First-principles data

Calculations on trigonal B$_{2}$GaP$_{2}$Sb (P3m1) with PET-OMat-S (machine-learned potential) yield an E$_{f}$ of 0.05 eV per atom.
Calculations on MgHgS2 (Pmn21) with HSE yield a computed electronic band gap of 2.64 eV.
Calculations on tetragonal Ga$_{5}$LaNi (P4/mmm) with r²SCAN yield a V/N of 18.7 Å³/atom.
Calculations on hexagonal BrCsF$_{2}$ (P6$_{3}$/mmc) with r2SCAN+D3(BJ) (remark: without LO-TO splitting) yield a top zone-centre optical mode of 498 1/cm.
Calculations on orthorhombic ruthenium diboride with GGA-PBEsol (remark: without LO-TO splitting) yield a top zone-centre optical mode of 836 1/cm.
With GGA-PBEsol, we obtain for tetragonal AsBaLi (P4/nmm) a wavenumber of the lowest-lying optical phonon at the Brillouin zone centre (negative if imaginary) of 68.56 1/cm.
Calculations on tetragonal F$_{4}$O$_{2}$Rb$_{2}$S (I4/mmm) with GGA-PBEsol yield an effective mass of electrons of 0.82 m_e.
With r²SCAN, we obtain for Ta3RhPt2 (P4/mmm) a V/N of 16.0 Å³/atom.
With GGA-PBEsol, we obtain for monoclinic AlCaCd$_{2}$Ga (C2) a computed electronic band gap of 0.00 eV.
Calculations on monoclinic ordered Hf$_{0.5}$Zr$_{0.5}$O$_{2}$ (P2/c) with GGA-PBEsol yield a bulk modulus B$_{0}$ of 190 GPa.
With HSE, we obtain for triclinic O$_{12}$Sc$_{2}$WY$_{4}$ (P1) a V/N of 12.8 Å³/atom.
With r²SCAN, we obtain for TiNbNi (I4mm) an E$_{f}$ of -0.18 eV per atom.
Calculations on rhombohedral Ca$_{2}$Pd$_{3}$Si (R$\bar{3}$m) with DFT-LDA (remark: doubtful: it includes the strain energy of another functional's geometry) yield an E$_{f}$ of -0.86 eV per atom.
With HSE, we obtain for tetragonal BeCdSe$_{2}$ (P$\bar{4}$m2) (+0.5% equibiaxial strain in (001)) a computed smallest valence-to-conduction band gap at the same k-point of 2.506 eV.
Calculations on Pb3STeSe (No. 63) with GGA-PBEsol yield an E$_{f}$ of -0.45 eV per atom.
With rMGGAC, we obtain for tetragonal Al$_{3}$Cu$_{2}$ (I4/mmm) a density of states within about 0.2 eV of the Fermi energy of 0.320 states/eV per atom.
With PET-OMat-S (machine-learned potential), we obtain for tetragonal Ag$_{2}$CdS$_{4}$Si (I$\bar{4}$2m) an isotropic shear modulus μ (Hill approximation) of 17.56 GPa, an aggregate Young's modulus Y (VRH) of 47.77 GPa, a C$_{11}$ of 72.02 GPa, a C$_{12}$ of 49.08 GPa, a C$_{13}$ of 49.11 GPa and a C$_{33}$ of 74.71 GPa.
Calculations on monoclinic ordered AgInSe$_{0.5}$S$_{1.5}$ (C2) (+1% equibiaxial strain in (001)) with GGA-PBEsol yield a ΔE vs. the undeformed cell of 0.941 meV per atom and an avg. in-plane stress (+ = tension) of 0.612 GPa.
With GGA-PBEsol, we obtain for trigonal Hg$_{2}$Mg$_{2}$P$_{4}$Sr$_{3}$ (P$\bar{3}$m1) a V/N of 24.0 Å³/atom.
Calculations on MgPb4Se4S (Immm) with r²SCAN (remark: doubtful: the cell and its end members may not have kept one structure) yield a formation energy referenced to the Immm phases of MgPb$_{4}$S$_{5}$ and MgPb$_{4}$Se$_{5}$ of 1.474 meV per atom.
Calculations on LuScCF2 (C2/m) with HSE06+D3(BJ) yield a bulk modulus B$_{0}$ of 68 GPa.
Calculations on trigonal ordered Zr$_{0.5}$Hf$_{0.5}$S$_{1.5}$Te$_{0.5}$ (P3m1) with vdW-DF2 yield a V/N of 27.3 Å³/atom.
With HSE12s, we obtain for CaAuZn3 (I4mm) a V/N of 20.1 Å³/atom.
Calculations on orthorhombic MoN$_{3}$Y (Ama2) with HSE yield a computed smallest valence-to-conduction band gap at the same k-point of 2.326 eV.
With r²SCAN, we obtain for orthorhombic CaGa$_{2}$Zn (Cmcm) an intrinsic resistivity at 300 K of 28.9 uOhm cm.
With vdW-DF-cx, we obtain for rhombohedral BiSb$_{3}$Se$_{2}$Te$_{4}$ (R3m) (remark: doubtful: it includes the strain energy of another functional's geometry) an E$_{f}$ of -0.23 eV per atom.
Calculations on rhombohedral Ba$_{2}$BiO$_{6}$Ta (R$\bar{3}$) (pressure: 10 GPa) with r²SCAN yield a computed smallest valence-to-conduction band gap at the same k-point of 2.713 eV. When Ba2BiO6Ta (R-3) is measured, the band gap is 3.2 eV (film, 40 nm, optical absorption).
With PET-OMat-S (machine-learned potential), we obtain for orthorhombic AsGa$_{5}$N$_{4}$ (Imm2) an isotropic shear modulus μ (Hill approximation) of 81.19 GPa, an aggregate Young's modulus Y (VRH) of 201.2 GPa, a Poisson's ratio (Voigt–Reuss–Hill average) of 0.239, a Vickers hardness H$_{V}$ from an empirical formula of 12.26 GPa, a v$_{L}$ (polycrystal) of 6.349 km s⁻¹ and an aggregate shear-wave velocity V$_{S}$ of 3.717 km s⁻¹.
Calculations on orthorhombic AlCd$_{3}$Zn$_{2}$ (Cmmm) with r2SCAN+D3(BJ)-ATM+SOC yield a V/N of 18.9 Å³/atom.
Calculations on MgMoN2 (P63/mmc) (at 6 GPa) with PET-OMAD-S (machine-learned potential) yield a bulk modulus B$_{0}$ of 281 GPa.
With r²SCAN, we obtain for orthorhombic AgTi (Pmma) (-2.4% equibiaxial strain in (010)) a cell length a of 4.547 Å, a cell length b of 2.995 Å, a c-axis length of 4.949 Å, a D$_{calc}$ of 7.675 g cm⁻³, an average nearest-neighbor distance of 2.830 Å and a minimum first-shell distance around Ag of 2.830 Å.
Calculations on rhombohedral S$_{2}$Sb$_{2}$Se (R$\bar{3}$m) (-1.5% equibiaxial strain in (0001)) with r2SCAN+D3(BJ) yield a V/N of 24.8 Å³/atom.